Computed values

When sodium lutetium oxide (NaLuO₂) (space group P6₃/mmc, no. 194) (at 4 GPa) is calculated with r2SCAN, the calculated electronic band gap is 4.33 eV.
When MoSi2-type Au2Al (space group I4/mmm) (+1% biaxial strain in the (001) plane) is calculated with MACE-MPA-0 (machine-learned potential), the lowest zone-centre optic mode frequency (negative when imaginary) is 86.26 cm-1.
When V₃TaS₄Se₄ (space group P3m1, no. 156) is calculated with r2SCAN+D3(BJ), the net spin moment is 0.31 μB/atom.
When Pb4CdSTe4 (space group R-3m) (at 6 GPa) is calculated with HSE06, the volume per atom is 28.4 Å³ per atom.
We ran r2SCAN+D3(BJ)+SOC on germanium ditelluride (space group P2₁/c, no. 14) (at 3 GPa) and found that its density of electronic states g(E) within roughly 0.4 eV on either side of the Fermi level is 0.210 states/eV per atom.
When lanthanum fluoride selenide (space group P4/nmm, no. 129) (on the lattice of YSeF) is calculated with r2SCAN, the lowest zone-centre optic mode frequency (negative when imaginary) is 96.91 cm-1.
When yttrium scandium aluminum nitride (YScAlN₃) (space group P3m1, no. 156) (-1% uniaxial strain along [0001]) is calculated with HSE06, the calculated electronic band gap is 1.22 eV.
We ran HSE06 on vanadium titanium germanide (VTiGe₄) (space group C2/m, no. 12) and found that its ΔH_f is -0.19 eV atom⁻¹.
When SnTeS₄ (space group C2/m, no. 12) is calculated with OFR2, the calculated smallest valence-to-conduction band gap at the same k-point is 0.997 eV.
When cobalt silicide (Co₃Si) (space group Pm-3m, no. 221) (+1.5% biaxial strain in the (111) plane, other dimensions held) is calculated with HISS, the calculated electronic band gap is 0.00 eV. As measured, unstrained Co3Si (phase not stated) has a band gap of 0 eV (metallic, no gap).
When InBSb₂ (space group P-4m2, no. 115) (+0.8% uniaxial strain along [001]) is calculated with PBEsol (remark: doubtful), the room-temperature resistivity is 81.7 μΩ·cm.
When Na2MnSnTe4 (space group P-4) is calculated with r2SCAN (remark: doubtful: it relaxed to a cell whose proportions differ from the given one's by over 8%), the electron effective mass is 1.29 m₀.
When VCu₃S₂Te₂ (space group Cmm2, no. 35) is calculated with PET-OMat-S (machine-learned potential) (remark: without LO-TO splitting), the top zone-centre optical mode is 415 cm-1.
We ran MACE-MPA-0+D3(BJ) (machine-learned potential) on Se₂S (space group C2, no. 5) (+2.4% biaxial strain in the (010) plane) and found that its elastic strain energy is 3.264 meV/atom and its average of the two in-plane principal stresses (tension taken as positive) is 0.754 GPa.
When magnesium oxide (space group Fm-3m, no. 225) (+1.5% uniaxial strain along [111], other dimensions held) is calculated with r2SCAN, the average nearest-neighbor distance ⟨d_NN⟩ is 2.108 Å, the shortest bond length from Mg to its first coordination sphere is 2.108 Å and the longest center-to-vertex distance in the Mg coordination polyhedron is 2.108 Å.
We ran r2SCAN on Ba3Hf2O7 (space group I4/mmm) (+0.75% biaxial strain in the (100) plane) (remark: without LO-TO splitting) and found that its top zone-centre optical mode is 656 cm-1.
When In2NAs (space group P-4m2) (-2.4% biaxial strain in the (001) plane) is calculated with HSE06, the calculated electronic band gap is 0.00 eV.
When c-boron phosphide is calculated with r2SCAN, the a is 4.532 Å, the density ρ is 2.982 g/cc, the average nearest-neighbor distance ⟨d_NN⟩ is 1.962 Å and the avg. distance from P to its 4 NNs is 1.962 Å. In the lab, it shows a = 4.538 Å (zinc blende, single crystal, 100 K, single-crystal XRD) and a density of 2.9 g/cm³ (sphalerite, low-temperature form).
When titanium indium carbide (Ti₆In₂C) (space group P4/mmm, no. 123) is calculated with PBEsol, the density ρ is 6.118 g/cc, the average nearest-neighbor distance ⟨d_NN⟩ is 2.460 Å, the a is 4.191 Å, the unit cell dimension c is 8.173 Å and the average C-site bond length (6 nearest neighbors) is 2.110 Å.
We ran r2SCAN on gamma-tellurium dioxide (+3% shear strain between [010] and [001]) and found that its calculated electronic band gap is 3.48 eV. When unstrained TeO2 (P43212) is measured, the band gap is 3.69 eV (powder, 295 K, diffuse reflectance).
When aluminum phosphide (space group P4₂/mnm, no. 136) (+3% uniaxial strain along [001]) is calculated with HSEsol, the calculated smallest valence-to-conduction band gap at the same k-point is 2.022 eV. Experiment gives unstrained AlP (phase not stated) a smallest direct gap of 3.62 eV (77 K).
We ran MACE-MPA-0 (machine-learned potential) on intermetallic NiAu₂Ag (space group Cm, no. 8) and found that its ΔH_f is 0.11 eV atom⁻¹.
We ran r2SCAN on Y2ZnNiB2N2 (space group P-4m2) and found that its volume per atom is 11.8 Å³ per atom.
We ran PET-OMAD-S (machine-learned potential) on β-Sn (space group I41/amd) (+2% biaxial strain in the (110) plane, other dimensions held) and found that its elastic strain energy is 7.690 meV/atom and its average of the two in-plane principal stresses (tension taken as positive) is 2.204 GPa.